DFT results

1. iridarsenite (IrAs2) [P21/c]: SCAN ΔE_f -0.60 eV per atom
2. spinel Ti₂LiO₄ [Fd-3m]: DFT-r2SCAN longitudinal sound velocity 8.01 km s⁻¹
3. ZnBaOS [Cmcm]: DFT-r2SCAN volume per atom 19.7 Å³/atom; vs lab value: volume = 19.47 Å³/atom (240 K, diffraction)
4. Cd₂SrSb₂ [P-3m1], geometry from r2SCAN plus rVV10 nonlocal correlation: DD-RSH-CAM (remark: without spin–orbit coupling, which may invert its bands) calculated E_g 0.71 eV
5. YNiSi3 [Cmmm]: HSEsol Debye temp. 599 K; vs lab value: Debye temperature = 466 K (orthorhombic Cmmm, single crystal, calorimetric, thermal relaxation calorimetry)
6. hexagonal La₂O₂S: PBE+D3 volume per atom 19.5 Å³/atom; vs lab value: volume = 19.70 Å³/atom (diffraction)
7. 3C-Ag: DFT-HSE06 stiffness matrix element C33 105 GPa
8. CrP₄ [C2/c]: PBE+D3 m_spin(Cr) 0.00 μ_B